Simulation summary

Compound  Symmetry  Case  Functional  Remark  Result  experiment
HfZrRu₂As₂  No. 115  -  WC  doubtful: it includes the strain energy of another functional's geometry  energy of formation -0.56 eV per atom  -
V₃S₅Se  No. 156  in the Mo₃S₅Se lattice  HSE06+D3(BJ)  -  largest spin moment on one atom 1.040 μB  -
MoPt2-type WPt₂  -  (001) in-plane biaxial strain of +3%  r2SCAN  -  lowest optical phonon at the zone centre (negative if imaginary) 91.16 cm⁻¹  -
Sr₅Bi₂O₂  No. 123  -  PBEsol  -  energy of formation -1.77 eV per atom  -
IrB  P63/mmc  -  MS-PBEl  -  density of states within about 0.2 eV of the Fermi level 0.138 states/eV per atom  -
Ti₅Rh₃  No. 229  -  HSE06  -  density of states within about 0.2 eV of the Fermi level 0.935 states/eV per atom  -
ZrTi₂TaN₄  No. 160  -  PBEsol  without LO-TO splitting  top optical phonon 572 cm⁻¹  -
InAl₂P₃  No. 119  -  DD-PBE0  -  computed smallest direct gap 2.418 eV  -
Nb₂IrCo₃  No. 166  -  HSE06  -  lowest optical phonon at the zone centre (negative if imaginary) -119.6 cm⁻¹  -
Mg₄ZnS₂SeTe₂  No. 8  -  PET-OMat-S (machine-learned potential)  -  volume 27.2 Å³ per atom  -
Y₂AgAuTe  No. 187  at 1.5 gigapascals  PBEsol  -  change in volume -1.996 %  -
Mg3NSb  Pm-3m  at 2 GPa  PBEsol0  -  computed smallest direct gap 2.220 eV  Mg3NSb (Pm-3m): smallest direct gap 1.3 eV (film, 295 K, optical absorption onset)
BSeCl  No. 38  uniaxial strain ∥ [010]: +1%  rVV10  -  energy relative to the unstrained cell 0.132 meV/atom; uniaxial stress, positive in tension 0.175 GPa  -
ScYO₂  No. 166  in the LaYO₂ lattice  MACE-MPA-0 (machine-learned potential)  without LO-TO splitting  top optical phonon 488 cm⁻¹  -
Fe2NiSi  F-43m  -  r²SCAN-L  -  energy of formation -0.26 eV per atom  -
Mg3MoP4  Pmn21  -  r2SCAN  -  lowest optical phonon at the zone centre (negative if imaginary) 62.45 cm⁻¹  -